First-principles data

* V8CrMo3 (space group C2/m), +1% biaxial strain in the (100) plane: PET-MAD-S 1.6 (machine-learned potential) strain energy E<sub>s</sub> 2.136 meV/atom, average in-plane normal stress (+ tensile, − compressive) 2.421 GPa
* Y<sub>2</sub>RuZnC (space group P4/mmm), -1% (100) biaxial strain: DFT-r2SCAN cell volume per atom 18.7 Å^3/atom
* SrPd<sub>2</sub>ZnAl (space group I-4m2): rSCAN ΔH<sub>f</sub> -0.64 eV per atom
* Cu2ZnGeSe4 (space group Pmn21): PET-OMat-S (machine-learned potential) bulk modulus B<sub>0</sub> 59 GPa
* Ru<sub>6</sub>BSi<sub>2</sub> (space group P-62m): SOGGA density of electronic states g(E) within roughly 0.2 eV on either side of the Fermi level 0.747 states/eV per atom
* zinc-blende SrO (space group F-43m): rigid-ion Morse (force field) cell volume per atom 23.2 Å^3/atom [measured: SrO (Fm-3m): volume = 17.18 Å³/atom (diffraction)]
* Co6PtGe4 (space group P3m1): SevenNet-0 (machine-learned potential) cell volume per atom 13.4 Å^3/atom
* Fe<sub>2</sub>CoNiB<sub>4</sub> (space group Pm), Pm-type ordering: DFT-PBEsol (remark: doubtful: it relaxed to a cell whose proportions differ from the given one's by over 8%) magnetization M 0.15 μ_B/atom